DFT results

C14 ZrMn2 in #194 by DFT-PBEsol => E_form -0.2 eV/atom; vs expt.: formation enthalpy -74.1 kJ/mol, or -0.256 eV/atom (powder, high-temperature direct synthesis calorimetry)
Mg3H2Cl4, film, in (100) orientation,, about 7 Å thick, orientation given in the ordered crystal's axes, with bromine in place of the outermost chlorine by HSE06@PBE => calculated minimum vertical band gap 5.448 eV
Pb3S2Se(11-20) surface in #164, t_film = 4.2 Å by DFT-PBEsol => average distance from each atom to its closest neighbor 2.711 Å, slab thickness between the outermost nuclei 2.095 Å, shortest interatomic distance 2.689 Å
copper gallium tungsten oxide CuGaW2O8 in #15 by DFT-PBEsol => effective mass of electrons 1.85 m0
ordered Hf0.5Zr0.5SeTe in #156 by PBE+D3(BJ) => average DOS within approximately ±0.4 eV of the Fermi level 0.251 states/eV per atom
TiSiC2 in P3m1, (11-20) surface, 6.5 Å film by DFT-PBEsol => E_vac − E_VBM 4.3 eV
L21 VCo2Sn by DFT-PBE => unit-cell parameter a 6.018 Å, density 8.761 g cm⁻³, average distance from each atom to its closest neighbor 2.606 Å, shortest interatomic distance 2.606 Å; vs expt.: a = 5.96 Å (L2_1 Heusler)
PNbS4(100) surface in #82, t_film = 8.4 Å by DFT-HSE06 (remark: doubtful: the cells may differ in a second way, such as a distortion that only some of them made, so their differences needn't come from the stated change) => calculated minimum vertical band gap 1.142 eV
lead tin sulfide Pb3Sn2S5 in #12, (010) slab, t_film = 8.8 Å by DFT-PBEsol => surface energy per unit area 0.3 J/m²
Ga4Al2P5N in #5, Ge replacing Ga (Ge(Ga)) (next to 1 N and 3 P), doped with 25% germanium by DFT-r2SCAN => unit-cell parameter a 5.370 Å, unit-cell parameter b 15.86 Å, unit cell dimension c 5.345 Å, relative variation of the volume per atom 2.909 %
bismuth selenide Bi2Se in #164, Te replacing Se (Te(Se)) (6-fold site), substituted fraction x = 1/12 by DFT (LDA) => substitution energy E_sub 0.3 eV
MgPbSSe in Cm, Cl substituting for S, under -1.6% of biaxial strain in the (11-20) plane, 25% Cl by DFT-PBE => unit-cell parameter a 6.878 Å, unit-cell parameter b 4.127 Å, unit cell dimension c 7.041 Å, ⟨d⟩ from the doped site to its 6 NNs 2.940 Å, relative variation of the volume per atom 0.845 %
TiW in Cmmm, (100) surface, 6.3 Å film by EAM (force field) => surface energy per unit area 2.3 J/m²
famatinite-type Cu3AsSe4 by DFT-PBE => average DOS within approximately ±0.4 eV of the Fermi level 0.450 states/eV per atom
W(111) surface in #229, t_film = 4.6 Å by DFT-PBE => surface energy per unit area 3.5 J/m²; vs expt.: W (Im-3m): mean surface energy 2.8 J/m² (solid-vapor surface)
cadmium sulfide CdS in #194, (11-20) slab, t_film = 7.6 Å by vdW-DF-cx => E_vac − E_VBM 6.3 eV; vs expt.: CdS (P63mc): ionisation energy 7.21 eV
Ge3C in #8, As replacing Ge (As(Ge)) (site 1 of 12), substituted fraction x = 1/36 by GFN1-xTB (tight binding) => average DOS within approximately ±0.4 eV of the Fermi level 0.106 states/eV per atom
IrCu2Al3 in Cmmm, (010) surface, 6.3 Å film by optB88-vdW => average DOS within approximately ±0.2 eV of the Fermi level 0.356 states/eV per atom
magnesium zinc oxide Mg2ZnO3 in #71 by SCAN (remark: doubtful: it includes the strain energy of another functional's geometry) => E_form -2.6 eV/atom
ordered AlP0.5As0.5 in #160, Sn replacing Al (Sn(Al)) (next to 3 As and 1 P), substituted fraction x = 1/16 by DFT (LDA) (remark: doubtful: it includes the strain energy of another functional's geometry) => substitution energy E_sub 1.7 eV
sodium zinc oxide Na2Zn2O3 in #96, N replacing O (N(O)) (4-fold site), substituted fraction x = 1/12 by PBEsol+D3(BJ) (remark: doubtful: it includes the strain energy of another functional's geometry) => substitution energy E_sub 4.4 eV
face-centered cubic Ru, substitutional Fe atom (Fe(Ru)), substituted fraction x = 1/27 by DFT-PBEsol => unit-cell parameter a 3.760 Å, ⟨d⟩ from the doped site to its 12 NNs 2.649 Å, relative variation of the volume per atom -0.629 %
rhombohedral BaTiO3 in #160, neutral vacancy on the Ti sublattice (V(Ti)), calculated in a cell of 35 atoms by PBEsol+U (remark: doubtful) => net spin magnetization integrated over the cell 3.999 μ_B
Ni-Cu compound NiCu in #12, (100) slab, t_film = 4.0 Å by vdW-DF-C09 => net magnetic moment μ 0.2 μ_B/atom